scheelite-type LuVO4 (I41/a), Au substituting for V, 12.5% Au by AM05 (remark: doubtful: the cell's symmetry or starting geometry may have kept it from a lower structure) => calculated widest gap in the density of states around E_F 0.956 eV, calculated energy of the lowest unoccupied state relative to the highest occupied state 0.000 eV; vs measured: undoped LuVO4 (I41/amd): band gap = 3.79 eV (normal-incidence reflectance maximum)
tetragonal Zn3Mg2S4Se (I-4m2), (100) slab, film thickness 5.8 Å by DFT-HSE06 => average nearest-neighbor distance 2.348 Å, z_max − z_min of the slab's atomic positions 4.415 Å, minimum interatomic distance 2.283 Å
tetragonal Pd9TaMg2 (P4/mmm), Zn-on-Mg substitution (ZnMg), substitution level 1/8 by DFT-PBEsol => density of states within about 0.4 eV of the Fermi energy 0.706 states/eV per atom
monoclinic Hg3Pb3SeTe2S3 (Cm) by MS0 (remark: doubtful: it includes the strain energy of another functional's geometry) => ΔH_f -0.19 eV atom⁻¹
monoclinic In5As2Sb3 (Cm), neutral In on the Sb site (InSb) (site 1 of 2), 30-atom simulation cell, with respect to the elemental phases by DFT-r2SCAN => energy of formation 1.64 eV
trigonal SnInSb (P3m1), (11-20) slab, film thickness 6.4 Å by rMS-RPBEl => E_vac − E_F 3.80 eV
monoclinic In2PAs (Pm), neutral In on the P site (InP) (site 2 of 3), 24-atom simulation cell, with respect to the elemental phases by DFT-PBEsol (remark: doubtful) => energy of formation 1.97 eV
tetragonal TiZrBa2N4 (P4mm) by WC => calculated widest gap in the density of states around E_F 0.669 eV, calculated energy of the lowest unoccupied state relative to the highest occupied state 0.669 eV
Pd2Sc3Mg, (110) film, thickness ~12 Å, Li replacing the outermost Mg atoms by DFT-HSE06 => E_vac − E_F 3.42 eV
AlHf2C MAX phase, (10-10) slab, film thickness 14.0 Å by DFT-r2SCAN => average nearest-neighbor distance 2.393 Å, z_max − z_min of the slab's atomic positions 12.64 Å, minimum interatomic distance 2.184 Å
monoclinic Rh2Pt2Ca3Ge4 (C2/m), Sn-on-Ge substitution (SnGe) (3-fold site), substitution level 1/12 by r²SCAN+SOC => density of states within about 0.4 eV of the Fermi energy 0.383 states/eV per atom
tetragonal MnN (I4/m) by DFT (LDA) (remark: doubtful: it includes the strain energy of another functional's geometry) => ΔH_f -0.66 eV atom⁻¹